{"compound": "NbWS4", "space_group": "P-6m2", "method": "PBE+D3(BJ)", "volume [Å³ per atom]": 18.0}
{"compound": "HfSiC2", "space_group": "P3m1", "method": "GGA-PBEsol", "elastic constant C13 [GPa]": 105.9, "elastic constant C33 [GPa]": 374.8, "elastic constant C44 [GPa]": 8.22, "Poisson's ratio (Hill average)": 0.388}
{"compound": "MoNbCSi", "space_group": "P3m1, #156", "system": "P3m1 order with 57% unlike pairs", "method": "GGA-PBEsol", "density of states within about 0.4 eV of the Fermi level [states/eV per atom]": 0.584, "energy relative to the P3m1 order with 14% unlike pairs [meV/atom]": -1.625}
{"compound": "Cd₂Sb₂O₇", "space_group": "C2/m, #12", "method": "PET-MAD-S 1.6 (machine-learned potential)", "remark": "without LO-TO splitting", "top optical phonon [cm⁻¹]": 856}
{"compound": "Sn₅Si₃ (tin silicide)", "space_group": "P4̄3m, #215", "method": "r²SCAN", "volume [Å³ per atom]": 29.1}
{"compound": "Cu₃AsSe₂S₂", "space_group": "Cmm2, #35", "system": "on the lattice of Cu3TaSe2S2", "method": "MS2", "remark": "doubtful", "density of states within about 0.2 eV of the Fermi level [states/eV per atom]": 0.228}
{"compound": "MoCrSb4", "space_group": "P2/m", "system": "-1% biaxial strain in the (001) plane", "method": "GGA-PBEsol", "density of states within about 0.4 eV of the Fermi level [states/eV per atom]": 0.800, "largest spin moment on one atom [μB]": 2.505, "energy relative to the unstrained cell [meV/atom]": 2.363, "mean in-plane stress, positive in tension [GPa]": -1.581}
{"compound": "intermetallic TiCo₂Al", "space_group": "P4/mmm, #123", "experimental value": "TiCo2Al (Heusler): saturation moment per atom = 0.185 μB", "method": "r²SCAN", "net moment [μB per atom]": 0.25}
{"compound": "Mg₂CdZnO₄ (magnesium cadmium zinc oxide)", "space_group": "P4mm, #99", "method": "WC", "hole mass (harmonic mean over directions) [m_e]": 0.718}
{"compound": "GaBPSb", "space_group": "P3m1, #156", "method": "GW (G₀W₀@PBE)", "calculated smallest direct gap [eV]": 1.548}
{"compound": "C", "system": "nanosheet, -1% uniaxial strain in its plane, at right angles to a shortest lattice vector", "method": "AIREBO (force field)", "remark": "without LO-TO splitting", "top optical phonon [cm⁻¹]": 1850}
{"compound": "ScInN2", "space_group": "R-3m", "method": "GGA-PBE", "lattice constant a [Å]": 3.283, "lattice constant c [Å]": 15.75, "density [g/cm³]": 6.366, "mean distance to the nearest neighbour [Å]": 2.286}
{"compound": "BaSrHf₂O₆ (barium strontium hafnium oxide)", "space_group": "P4/mmm, #123", "system": "+1.6% biaxial strain in the (110) plane, other dimensions held", "method": "PET-OMAD-S (machine-learned potential)", "energy relative to the unstrained cell [meV/atom]": 8.430, "mean in-plane stress, positive in tension [GPa]": 5.793}
{"compound": "GaAlPSb", "space_group": "P3m1", "method": "SevenNet-0 (machine-learned potential)", "energy of formation [eV per atom]": -0.30}
{"compound": "BaPbSn₂O₆ (barium lead tin oxide)", "space_group": "P4/mmm, #123", "system": "+1% uniaxial strain along [001], other dimensions held", "method": "SevenNet-0 (machine-learned potential)", "energy relative to the unstrained cell [meV/atom]": 1.126, "uniaxial stress, positive in tension [GPa]": 2.471}
{"compound": "SiGe", "space_group": "P3m1, #156", "experimental value": "Si0.5Ge0.5 (alloy, amorphous): optical gap = 1.45 eV (film, hydrogenated a-Si,Ge:H, about 50 at.% Ge, glow discharge, Tauc plot)", "method": "HSE", "calculated band gap [eV]": 1.00}
{"compound": "CoTi₂O₄ (cobalt titanium oxide)", "space_group": "Fd3̄m, #227", "method": "r²SCAN", "density of states within about 0.4 eV of the Fermi level [states/eV per atom]": 0.445, "spin polarisation near the Fermi level [%]": -81.98, "largest spin moment on one atom [μB]": 2.436}
{"compound": "Bi₂FeAlO₆ (bismuth iron aluminum oxide)", "space_group": "R3, #146", "system": "+1% biaxial strain in the (0001) plane", "method": "GGA-PBEsol", "remark": "not the ground state", "lattice constant a [Å]": 5.543, "lattice constant c [Å]": 13.50, "density [g/cm³]": 8.278, "mean distance to the nearest neighbour [Å]": 2.007, "shortest distance from Bi to its first shell of neighbours [Å]": 2.297, "longest distance from Bi to its first shell of neighbours [Å]": 2.484}
{"compound": "PbSrF₄ (lead strontium fluoride)", "space_group": "R3̄m, #166", "method": "PET-MAD-S 1.6 (machine-learned potential)", "elastic constant C44 [GPa]": 30.01, "Poisson's ratio (Hill average)": 0.323, "longitudinal speed of sound in a polycrystal [km/s]": 4.323, "transverse speed of sound in a polycrystal [km/s]": 2.213, "elastic Debye temperature [K]": 288.2}
{"compound": "2H-ZnSe", "system": "+1% uniaxial strain along [0001], other dimensions held", "experimental value": "unstrained ZnSe (wurtzite, P63mc): band gap = 2.8 eV (300 K, direct)", "method": "mBJ", "calculated band gap [eV]": 2.86}
{"compound": "Pd₃ZnO₄ (palladium zinc oxide)", "space_group": "Pm3̄n, #223", "method": "SevenNet-0 (machine-learned potential)", "shear modulus (Hill average) [GPa]": 16.07, "Young's modulus (Hill average) [GPa]": 46.69, "elastic constant C11 [GPa]": 217.9, "elastic constant C12 [GPa]": 136.2, "elastic constant C44 [GPa]": 7.59}
{"compound": "Al₃ScB₂N₆", "space_group": "P3m1, #156", "system": "at 8 GPa", "method": "GGA-PBE", "volume [Å³ per atom]": 9.4}
{"compound": "WS₂ (tungsten sulfide)", "space_group": "P6₃/mmc, #194", "system": "+0.75% uniaxial strain along [1-100]", "experimental value": "WS2 (single layer, P63/mmc): hole mass = 0.39 m_e (monolayer, film, 300 K, parabolic fit of ARPES bands)", "method": "DFT-LDA", "hole mass (harmonic mean over directions) [m_e]": 0.617}
{"compound": "WZrAs₂O₂", "space_group": "Cm, #8", "method": "GGA-PBE", "energy of formation [eV per atom]": -1.18}